Calculations on the Sn(Ge) defect (site 6 of 6) in Ge3Si2 (No. 8) (site fraction 1/18) with PW91 (remark: doubtful: it includes the strain energy of another functional's geometry) yield a substitutional energy of 0.39 eV. With PW91, we obtain for a neutral B interstitial in Ba2Pd7Hg3O14 (C2/m) (26-atom cell) a DOS near E_F (about ±0.4 eV) of 0.279 states/eV per atom. Calculations on ZrSiC2 (No. 160) with DFT (PBEsol) yield a frequency of the lowest Γ-point optical mode (negative values denote imaginary frequencies) of 128.6 cm-1. With DFT-LDA, we obtain for the In(Sn) defect in SnSi2O6 (No. 5) (site fraction 1/4) a theoretical largest spacing between adjacent energy levels near the Fermi level of 3.146 eV and a theoretical electronic gap between occupied and empty levels of 0.000 eV. With DFT (PBE), we obtain for the (11-20) surface plane of TiWN2 (No. 187) (film thickness 7.1 Å) a workfunction of 4.25 eV. Calculations on a (010) film of Sc2Pt3Si2 (about 13 Å thick, with Y for the outermost Sc) with DFT (PBEsol) yield a workfunction of 3.16 eV. As measured, the (001) surface of MgO (Fm-3m) has a surface energy of 1.2 J/m² ((001) face, extrapolated to 0 K, cleavage or contact angle). With DFT (PBEsol), we obtain for the (001) surface of MgO (Fm-3m) (8.4 Å film) a surface energy of 1.02 J m-2. With DFT (PBEsol), we obtain for the (11-20) surface plane of CoCu (No. 187) (film thickness 4.9 Å) a surface energy of 2.32 J m-2. Experiment gives WTe2 (1T' monolayer, Pmn21) a band gap of 0.06 eV (monolayer, film, ARPES). With SCAN, we obtain for a sheet of 2H-WTe2 (P63/mmc) (1 layer) a theoretical VBM–CBM gap of 1.19 eV. Measurements on Zr (P63/mmc) find a work function of 4.05 eV (thermionic). With DFT (PBEsol), we obtain for the (001) surface plane of face-centered cubic zirconium (film thickness 6.7 Å) a workfunction of 3.89 eV. With r2SCAN meta-GGA, we obtain for the (0001) surface plane of nickel subsulfide (Ni3S2) (No. 155) (film thickness 4.8 Å) a workfunction of 5.40 eV. With DFT (PBEsol), we obtain for the (110) surface plane of half-Heusler NiZnSb (film thickness 10.3 Å) a surface energy of 1.08 J m-2. With DFT (PBE), we obtain for the Sb(Ti) defect in ecandrewsite (zinc metatitanate) (site fraction 1/8) a net spin magnetization integrated over the cell of 0.999 Bohr magnetons and a maximum local spin moment of 0.188 Bohr magnetons. With rev-vdW-DF2, we obtain for MnBi2P2I2 (No. 166) a cell volume per atom of 27.7 Å^3/atom. With rev-vdW-DF2, we obtain for a sheet of MgPb3O4 (I4mm) (1 layer) a theoretical lowest direct band-gap energy E_dir of 2.650 eV. Calculations on the (001) surface of AgFeAs (P4/nmm) (18.3 Å film) with DFT (PBE) (remark: doubtful) yield a workfunction of 3.51 eV. With MACE-MPA-0 (machine-learned potential), we obtain for the V(As)^× defect in thallium arsenic selenide (Tl3AsSe3) (No. 160) (28-atom cell, μ_i = μ_i(pure element)) (remark: doubtful) a formation enthalpy of 1.13 eV. With r2SCAN meta-GGA, we obtain for a neutral Se-on-S antisite in Zr3S2Se4 (P-3m1) (36-atom cell, from the pure elements) (remark: doubtful: it includes the strain energy of another functional's geometry) a formation enthalpy of 0.41 eV. Calculations on the (100) surface of Li2BaGa2 (I4/mmm) (9.9 Å film) with DFT (PBEsol) yield a surface energy of 0.60 J m-2. Calculations on the (110) surface of RuNiGaAl (P4mm) (4.2 Å film) with DFT (PBE) (remark: doubtful: it includes the strain energy of another functional's geometry) yield a surface energy of 1.73 J m-2. Calculations on V12FeCoNi2 (No. 202) with DFT (PBEsol) yield a ρ_calc of 7.209 g/cc, an average nearest-neighbor distance of 2.355 Å, an a-axis lattice constant of 9.194 Å, a mean interatomic distance between cobalt and its 12 nearest neighbouring atoms of 2.574 Å and a mean interatomic distance between iron and its 12 nearest neighbouring atoms of 2.559 Å. With DFT (PBE), we obtain for the V(Ge)^× defect in RuPd2NiGe2 (No. 115) (24-atom cell, μ_i = μ_i(pure element)) (remark: doubtful: it includes the strain energy of another functional's geometry) a formation enthalpy of 2.01 eV. With DFT (PBE), we obtain for the (010) surface plane of ZrHfO4 (No. 11) (film thickness 5.2 Å) (remark: doubtful: it includes the strain energy of another functional's geometry) a surface energy of 1.61 J m-2. With DFT (PBE), we obtain for the (10-10) surface plane of wurtzite zinc oxide (film thickness 14.2 Å) a surface energy of 0.86 J m-2.